Q: What does PET-OMat-S+D3(BJ) (machine-learned potential) give for TeSe [P3221] (-0.8% biaxial strain in the (0001) plane)?
A: The volume is 28.0 Å³/atom.

Q: What does DFT (PBEsol) give for NbN [P63mc]?
A: The volume is 12.9 Å³/atom.
Experiment gives NbN (Fm-3m) a volume of 10.47 Å³/atom (diffraction).

Task: estimate the DFT (PBEsol) result for Na2PF [P3] (-0.75% uniaxial strain along [0001]).
Answer: volume 18.6 Å³/atom

Task: estimate the rVV10 result for tetragonal Pb2SSe [P4/nmm].
Answer: volume 28.9 Å³/atom

Q: What does rigid-ion Morse (force field) give for tetragonal BaO6SrTi2 [P4/mmm] (+2% [110] uniaxial strain)?
A: The volume is 12.5 Å³/atom.

Q: What does DFT (PBE) give for rhombohedral AlLuO6Sc2 [R3]?
A: The volume is 11.5 Å³/atom.

Q: What does DFT (PBEsol) give for hexagonal O3PbRe [P63mc]?
A: The volume is 15.8 Å³/atom.

Task: estimate the PET-MAD-S 1.6 (machine-learned potential) result for tetragonal C2CdTi2 [P4mm] (P = 10 GPa).
Answer: volume 14.8 Å³/atom

Task: estimate the DFT (PBE) result for La2AlLuO6 [Pm] (+1.6% biaxial strain in the (001) plane).
Answer: volume 16.6 Å³/atom

Q: What does SevenNet-l3i5 (machine-learned potential) give for orthorhombic CoGeNiSi [Pmm2] (-2.25% [100] uniaxial strain)?
A: The volume is 12.2 Å³/atom.

Q: What does DFT (r2SCAN) give for TlPbBr3 [Pm-3m]?
A: The volume is 40.5 Å³/atom.

Task: estimate the vdW-DF-cx result for rhombohedral MgO2Zn [R-3m].
Answer: volume 9.7 Å³/atom